trigonal Co2AlSi2 [P-3m1], substitutional Ni impurity at the Co site, 1 in 18 by r²SCAN+rVV10 → N(E) within ~0.4 eV of EF 0.292 states/eV per atom
rock salt FeO by AM05 → N(E) within ~0.4 eV of EF 0.719 states/eV per atom, spin polarization around the Fermi energy -89.27 %, maximum site-projected spin moment 3.437 Bohr magnetons; vs experimental value: ordered moment = 4.03 μB (for Fe, for the composition Fe₀.₉₉O, at 8 K, by neutron diffraction, on a powder)
tetragonal Hf3Ru2Ir [P4/mmm], neutral Ru on the Ir site, 24-atom cell by HSE06 → N(E) within ~0.4 eV of EF 0.344 states/eV per atom
tetragonal Ba2Pt3AuGa4 [P-4m2], neutral Pt-site vacancy (5-fold site), 30-atom cell by r²SCAN+SOC → N(E) within ~0.4 eV of EF 0.501 states/eV per atom
trigonal TaPtS2Se2 [P3m1], neutral Se-site vacancy (next to 3 Pt), 24-atom cell by LDA → N(E) within ~0.4 eV of EF 0.391 states/eV per atom
hexagonal Zr5Pb3O [P63/mcm], neutral Pb-site vacancy, 36-atom cell by r2SCAN → N(E) within ~0.4 eV of EF 0.585 states/eV per atom
rhombohedral HfNi4Al3 [R-3m] by AM05 → N(E) within ~0.4 eV of EF 0.527 states/eV per atom
Sc2Pd5Au5 [C2/m], Cu substituting for Au (next to 4 Au, 6 Pd and 2 Sc), 1 in 15 by MS-PBEl → N(E) within ~0.4 eV of EF 0.318 states/eV per atom
monoclinic MgSc2TaN4 [P2/m], neutral N-site vacancy (next to 2 Mg, 3 Sc and 1 Ta), 32-atom cell by r²SCAN+SOC → N(E) within ~0.4 eV of EF 0.187 states/eV per atom
tetragonal Hf2TiCrN4 [I-4m2], neutral Cr on the Ti site, 32-atom cell by N12 (remark: doubtful) → N(E) within ~0.4 eV of EF 0.496 states/eV per atom, spin polarization around the Fermi energy 8.73 %, net μ_spin per cell 11.19 Bohr magnetons, maximum site-projected spin moment 2.406 Bohr magnetons
Pt3Pd5 [R-3m], neutral Pt vacancy, 32-atom cell by HSE03 → N(E) within ~0.4 eV of EF 1.256 states/eV per atom
L12 Ag3In, substitutional Ta impurity at the Ag site, 1 in 24 by PBEsol → N(E) within ~0.4 eV of EF 0.308 states/eV per atom
hexagonal Y6NiIn2 [P-62m], substitutional Zr impurity at the Y site (14-fold site), 1 in 18 by BLYP → N(E) within ~0.4 eV of EF 1.329 states/eV per atom
rhombohedral LaCuO3 [R-3c], substitutional Hf impurity at the La site, 1 in 8 by r²SCAN+SOC → N(E) within ~0.4 eV of EF 0.277 states/eV per atom
tetragonal Mg4Pd3In [P4/mmm] by SOGGA11 → N(E) within ~0.4 eV of EF 0.348 states/eV per atom
monoclinic PdNb2S6 [C2/m], substitutional Te impurity at the S site (site 2 of 3), 1 in 18 by rev-vdW-DF2 → N(E) within ~0.4 eV of EF 0.195 states/eV per atom
BaCaAu2 [P4/mmm], Zr substituting for Ca, 1 in 8 by r2SCAN → N(E) within ~0.4 eV of EF 0.679 states/eV per atom
monoclinic CaMg8Rh4 [C2/m], neutral Rh-site vacancy, 26-atom cell by r2SCAN → N(E) within ~0.4 eV of EF 0.452 states/eV per atom
monoclinic CaZnAl [C2/m], neutral Zn on the Al site, 36-atom cell by vdW-DF2 → N(E) within ~0.4 eV of EF 0.498 states/eV per atom
monoclinic Zr2VTe6 [C2/m] by r²SCAN+D3(BJ) → N(E) within ~0.4 eV of EF 0.432 states/eV per atom, spin polarization around the Fermi energy 48.00 %, maximum site-projected spin moment 1.850 Bohr magnetons
LaMnIn5 [P4/mmm], neutral In vacancy (11-fold site), 28-atom cell by r²SCAN+rVV10 → N(E) within ~0.4 eV of EF 0.483 states/eV per atom, spin polarization around the Fermi energy -14.19 %, net μ_spin per cell 13.93 Bohr magnetons, maximum site-projected spin moment 3.973 Bohr magnetons
orthorhombic Sn3SiGe4 [Pmm2], substitutional Sb impurity at the Sn site (next to 2 Ge and 2 Sn), 1 in 12 by r2SCAN → N(E) within ~0.4 eV of EF 0.177 states/eV per atom
CaPd3Au2 [P6/mmm] by rev-vdW-DF2 → N(E) within ~0.4 eV of EF 0.583 states/eV per atom
Sr3Pd7In2 [C2/m] by HSE06 → N(E) within ~0.4 eV of EF 0.350 states/eV per atom
rhombohedral MgSc3Fe8 [R3m] by N12 → N(E) within ~0.4 eV of EF 1.083 states/eV per atom, spin polarization around the Fermi energy -13.74 %, maximum site-projected spin moment 1.751 Bohr magnetons
tetragonal Pd2AgTe4 [I41/amd] by HSE06 → N(E) within ~0.4 eV of EF 0.452 states/eV per atom
ZrGa2-type TiAl2 by LDA → N(E) within ~0.4 eV of EF 0.480 states/eV per atom
W2CoPt4Cu [Pmmm], Au substituting for Cu, 1 in 4 by AM05 → N(E) within ~0.4 eV of EF 1.232 states/eV per atom, net μ_spin per cell 0.012 Bohr magnetons, maximum site-projected spin moment 1.294 Bohr magnetons
trigonal Y3ZnGa2 [P-3m1] by r2SCAN → N(E) within ~0.4 eV of EF 0.506 states/eV per atom
tetragonal Mn7PdN2 [P4/mmm] by AM05 (remark: doubtful) → N(E) within ~0.4 eV of EF 0.993 states/eV per atom, spin polarization around the Fermi energy -18.54 %, maximum site-projected spin moment 3.134 Bohr magnetons
tetragonal NiAl2O4 [I41/amd], substitutional P impurity at the O site, 1 in 16 by PBEsol → N(E) within ~0.4 eV of EF 0.313 states/eV per atom, spin polarization around the Fermi energy -86.44 %, net μ_spin per cell 5 Bohr magnetons, maximum site-projected spin moment 1.456 Bohr magnetons
cubic SrPd4In [F-43m], substitutional Cu impurity at the Pd site, 1 in 16 by PBEsol → N(E) within ~0.4 eV of EF 0.429 states/eV per atom